VNbS$_4$ (P$\bar{6}$m2, No. 187) by HSEsol (remark: doubtful) -> net magnetic moment μ 0.33 μB/atom
GaB3As2Sb2 (P3m1), +1.6% uniaxial strain along [0001] by SevenNet-l3i5 (machine-learned potential) -> strain energy per atom 2.394 meV atom⁻¹, applied uniaxial stress (σ > 0 for tension) 2.657 GPa
BiAlO$_3$ (P3m1, No. 156) by PBE+D3(BJ) (remark: without LO-TO splitting) -> maximum zone-center phonon frequency (no LO-TO splitting) 731 cm-1
NbGe$_2$ (Cmcm, No. 63) by PET-OMAD-S (machine-learned potential) -> Debye temperature Θ$_D$ from the average sound velocity 328.8 K
VMnP (P4/nmm, No. 129), biaxially strained by +2% in the (110) plane by GGA-PBE -> lattice constant a 3.482 angstrom, unit cell dimension c 6.183 angstrom, crystal density 6.066 g cm⁻³, mean distance to the closest neighbouring atom 2.397 angstrom, shortest V–neighbor distance in the first coordination shell 2.448 angstrom, distance from vanadium to the furthest atom in its first coordination sphere 2.748 angstrom
ZrTiO4 (P2/c), +2% biaxial strain in the (010) plane, other dimensions held by r²SCAN -> strain energy per atom 12.36 meV atom⁻¹, average in-plane stress (tensile positive) 7.409 GPa
KTlIn2C2 (P-6m2) by GGA-PBE -> V/N 22.4 Å³ per atom
CsAgF$_3$ (I4/mcm, No. 140) by vdW-DF-cx -> V/N 17.4 Å³ per atom [measured: volume 17.94 Å³/atom (diffraction)]
PbCdSe$_2$ (R3m, No. 160), pressure: 4 GPa by GGA-PBEsol -> lattice constant a 4.159 angstrom, unit cell dimension c 24.04 angstrom, crystal density 6.605 g cm⁻³, mean distance to the closest neighbouring atom 2.639 angstrom, shortest Se–neighbor distance in the first coordination shell 2.566 angstrom, distance from selenium to the furthest atom in its first coordination sphere 2.810 angstrom
Ru$_5$Co (P$\bar{3}$m1, No. 164), biaxially strained by +3% in the (0001) plane by WC -> density of states within about 0.4 eV of the Fermi energy 1.018 states/eV per atom, spin polarisation in the vicinity of the Fermi level -7.24 %, maximum local spin moment 1.262 Bohr magnetons
Al2PAs (P-4m2), on the lattice of Ga2PAs by r²SCAN (remark: doubtful) -> electron effective mass m* 0.32 m0
Ni$_3$Cu$_3$Sn$_2$ (Amm2, No. 38) by GGA-PBEsol -> density of states within about 0.2 eV of the Fermi energy 0.527 states/eV per atom